Computed values

OsLiO4 (I-4) by PBE → largest atom-resolved magnetic moment 0.31 μB, saturation magnetization 0.08 T, absolute value of the spin polarization at EF 100 %, energy advantage of parallel spin alignment over the best alternative arrangement 14 meV per magnetic atom
MnO (Pm-3n) by r2SCAN+U → largest atom-resolved magnetic moment 4.03 μB, saturation magnetization 0.00 T, energy advantage of parallel spin alignment over the best alternative arrangement -113 meV per magnetic atom [experiment: MnO (rock-salt, Fm-3m): ordered moment = 4.7 μB (for Mn)]
FeY2KS5 (P3m1) by r²SCAN → largest atom-resolved magnetic moment 3.51 μB, saturation magnetization 0.00 T, energy advantage of parallel spin alignment over the best alternative arrangement -326.5 meV per magnetic atom
CrThS3 (P21/m) by r²SCAN → largest atom-resolved magnetic moment 3.30 μB, saturation magnetization 0.00 T, energy advantage of parallel spin alignment over the best alternative arrangement -30 meV per magnetic atom
FeAsO4 (I-4) by r2SCAN+U → largest atom-resolved magnetic moment 3.84 μB, saturation magnetization 0.00 T, energy advantage of parallel spin alignment over the best alternative arrangement -11 meV per magnetic atom [experiment: FeAsO4 (P21/c): ordered moment = 4.01 μB (for Fe, 4.2 K, time-of-flight neutron powder diffraction)]
Tc2HfU (Fm-3m) by PBE → largest atom-resolved magnetic moment 1.22 μB, saturation magnetization 0.21 T, absolute value of the spin polarization at EF 71 %, energy advantage of parallel spin alignment over the best alternative arrangement 4.3 meV per magnetic atom
MnTl2F6 (P4/nmm) by r2SCAN+U → largest atom-resolved magnetic moment 4.12 μB, saturation magnetization 0.00 T, energy advantage of parallel spin alignment over the best alternative arrangement -28.3 meV per magnetic atom
MnPO3F (P6_3mc) by r2SCAN+rVV10 → largest atom-resolved magnetic moment 4.25 μB, saturation magnetization 0.00 T, energy advantage of parallel spin alignment over the best alternative arrangement -34 meV per magnetic atom